{"formula": "C6H10S2", "sg": "No. 14", "case": "-0.75% (001) biaxial strain", "xc": "r2SCAN+D3(BJ)", "calculated band gap [eV]": 3.62}
{"formula": "TiFeN", "sg": "P4/nmm", "xc": "PBEsol", "magnetic moment [μB/atom]": 0.62}
{"formula": "VFe5S8", "sg": "No. 6", "case": "-0.8% (001) biaxial strain", "xc": "PBEsol", "volume [Å³/atom]": 14.6}
{"formula": "W4N3", "sg": "Cmmm", "xc": "PET-MAD-S 1.6 (machine-learned potential)", "formation energy [eV/atom]": -0.20}
{"formula": "Pb3SSe2", "sg": "No. 164", "xc": "LDA", "elastic constant C33 [GPa]": 87.63, "elastic constant C44 [GPa]": 55.02, "Poisson's ratio (Hill average)": 0.253, "longitudinal speed of sound in a polycrystal [km/s]": 3.536, "transverse speed of sound in a polycrystal [km/s]": 2.032, "elastic Debye temperature [K]": 226.3}
{"formula": "YTaN2O", "sg": "Pmc21", "case": "at 10 GPa", "xc": "SOGGA", "volume [Å³/atom]": 11.7}
{"formula": "Cd4S2SeTe", "sg": "P3m1", "xc": "PET-MAD-S 1.6 (machine-learned potential)", "volume [Å³/atom]": 28.5}
{"formula": "CoNi7", "sg": "No. 187", "xc": "PBEsol", "elastic constant C44 [GPa]": 70.04, "Poisson's ratio (Hill average)": 0.321, "longitudinal speed of sound in a polycrystal [km/s]": 6.167, "transverse speed of sound in a polycrystal [km/s]": 3.164, "elastic Debye temperature [K]": 483.2}
{"formula": "Mo3Au5", "sg": "No. 65", "xc": "r²SCAN", "formation energy [eV/atom]": 0.34}
{"formula": "ordered InGa0.5Al0.5O3", "sg": "No. 8", "case": "+1% (010) biaxial strain", "xc": "r²SCAN", "lattice constant a [Å]": 12.44, "lattice constant b [Å]": 3.178, "lattice constant c [Å]": 6.008, "density [g/cm³]": 5.949, "mean distance to the nearest neighbour [Å]": 1.921, "shortest distance from O to its first shell of neighbours [Å]": 1.784}
{"formula": "GeSi4", "sg": "I-4m2", "xc": "LDA", "volume [Å³/atom]": 20.0}
{"formula": "alpha-NiMoO4", "sg": "C2/m", "xc": "PBEsol+SOC", "largest spin moment on one atom [μB]": 1.527, "largest orbital moment on one atom, in size [μB]": 0.155, "expt.": "ordered moment 1.45 μB (for Ni, 1.5 K, neutron powder diffraction)"}
{"formula": "AuCu2GeTe4", "sg": "No. 121", "case": "+2% (001) biaxial strain", "xc": "r²SCAN", "strain normal to the (001) plane [%]": -2.748}
{"formula": "VAu3", "sg": "No. 221", "xc": "SOGGA", "bulk modulus [GPa]": 171}
{"formula": "C14H8Se2", "sg": "P21/c", "case": "at 1.5 GPa", "xc": "HSE06+D3", "longest distance from Se to its first shell of neighbours [Å]": 1.869, "change in volume [%]": -10.63}
{"formula": "MnFe2PdNi2", "sg": "No. 99", "xc": "HSE06", "remark": "doubtful: it relaxed to a cell whose proportions differ from the given one's by over 8%", "density of states within about 0.2 eV of the Fermi level [states/eV per atom]": 0.160, "spin polarisation near the Fermi level [%]": 45.74, "largest spin moment on one atom [μB]": 4.333}